Simulation summary

When Fe$_4$STe$_3$ (space group #99) is calculated with PBE+D3(BJ), the cell volume per atom is 19.4 A^3/atom. When a sheet of Zr2Se3S (+3% biaxial strain in its plane) is calculated with DFT-PBEsol, the hole effective mass (harmonic mean over directions) is 0.190 m_0, the ΔE vs. the undeformed cell is 17.40 meV atom⁻¹ and the mean in-plane 2D stress (positive = tensile) is 2.224 N/m. We ran DFT-PBE on Ba$_2$ZrSnO$_6$ (space group #123) and found that its conduction-band effective mass is 0.30 m_0. We ran DFT-PBE on ErTbTi$_2$Fe$_{22}$ (space group #8) and found that its cell volume per atom is 12.9 A^3/atom. We ran DFT (r2SCAN) on a sheet of CaH4HgO4 and found that its IP is 4.63 eV. We ran DFT-PBE on YSc$_2$N$_3$ (space group #164) (+2% uniaxial strain along [0001]) and found that its cell volume per atom is 12.7 A^3/atom. We ran MACE-MPA-0 (machine-learned potential) on MoSi2-type AlAu$_2$ (space group #139) and found that its cell volume per atom is 16.9 A^3/atom. We ran DFT-PBE on GaAlP$_2$ (space group #26) (+2.4% uniaxial strain along [001], other dimensions held) and found that its hole effective mass (harmonic mean over directions) is 0.320 m_0, its ΔE vs. the undeformed cell is 6.139 meV atom⁻¹ and its σ (uniaxial, tension positive) is 3.910 GPa. When Al$_3$PAs$_2$ (space group #156) (at 4 GPa) is calculated with LDA (VWN), the calculated electronic band gap is 1.19 eV. When MgZnSnO$_4$ (space group #74) (at 3 GPa) is calculated with PET-OMAD-S (machine-learned potential), the cell volume per atom is 11.5 A^3/atom. We ran DFT-PBE on GaAlAsSb (space group #156) (remark: without LO-TO splitting) and found that its highest Γ-point phonon frequency is 310 cm^-1. We ran DFT-PBEsol on HfCo6Ge6 (space group P6/mmm) (-1% uniaxial strain along [11-20]) and found that its density of electronic states g(E) within roughly 0.4 eV on either side of the Fermi level is 0.697 states/eV per atom, its ΔE vs. the undeformed cell is 1.163 meV atom⁻¹ and its σ (uniaxial, tension positive) is -2.897 GPa. We ran HSE06@PBE on In$_3$GaSe$_4$ (space group #8) (+2.4% uniaxial strain along [010]) and found that its calculated lowest direct band-gap energy E$_{dir}$ is 0.623 eV. When GeSi4C5 (space group I-4) is calculated with DFT (LDA), the hole effective mass (harmonic mean over directions) is 0.492 m_0. When K$_2$La$_2$Hf$_3$O$_{10}$ (space group #139) is calculated with DFT-PBE, the cell volume per atom is 15.3 A^3/atom. We ran PET-MAD-S 1.6 (machine-learned potential) on SnGeO$_4$ (space group #14) (-1.6% biaxial strain in the (001) plane) and found that its ΔE vs. the undeformed cell is 7.633 meV atom⁻¹ and its mean in-plane normal stress in the tension-positive convention is -8.035 GPa. When Cd$_2$Zn$_2$S$_3$Se (space group #156) (+1% biaxial strain in the (0001) plane) is calculated with Stillinger-Weber (force field) (remark: without LO-TO splitting), the highest Γ-point phonon frequency is 441 cm^-1. We ran rev-vdW-DF2 on SnZn$_3$S$_4$ (space group #6) and found that its mean Zn-site bond distance (CN = 3) is 2.306 Å. In experiments on unstrained CuGaS2 (chalcopyrite, I-42d), the highest zone-centre phonon is 372 cm⁻¹ (Raman spectroscopy). When copper thiogallate (space group #123) (+1% uniaxial strain along [001]) is calculated with DFT-PBEsol (remark: without LO-TO splitting), the highest Γ-point phonon frequency is 305 cm^-1. When Li$_8$VO$_6$ (space group #148) (+1.5% biaxial strain in the (0001) plane) is calculated with DFT-PBEsol, the strain component in the direction normal to (0001) is -0.979 %. When Ga$_3$AlAs$_4$ (space group #38) (at 8 GPa) is calculated with DFT-PBE, the unit cell dimension a is 3.945 Å, the unit-cell parameter b is 7.882 Å, the c is 11.13 Å, the ρ$_{calc}$ is 5.144 g/cm^3, the mean nearest-neighbour (NN) spacing is 2.409 Å and the shortest bond length from Al to its first coordination sphere is 2.403 Å. When a two-dimensional crystal of WNbS$_3$Se (-1.5% uniaxial strain in its plane, at right angles to a shortest lattice vector) is calculated with DFT (r2SCAN), the density of electronic states g(E) within roughly 0.2 eV on either side of the Fermi level is 0.482 states/eV per atom. We ran PBE+D3(BJ) on WSSe (space group #160) and found that its cell volume per atom is 18.6 A^3/atom. When MnFe$_4$Pt$_2$Ni$_3$ (space group #6) is calculated with DFT-PBE, the density of electronic states g(E) within roughly 0.2 eV on either side of the Fermi level is 0.702 states/eV per atom, the spin polarisation near the Fermi level is -41.82 % and the largest local magnetic moment (spin contribution) is 3.352 Bohr magnetons.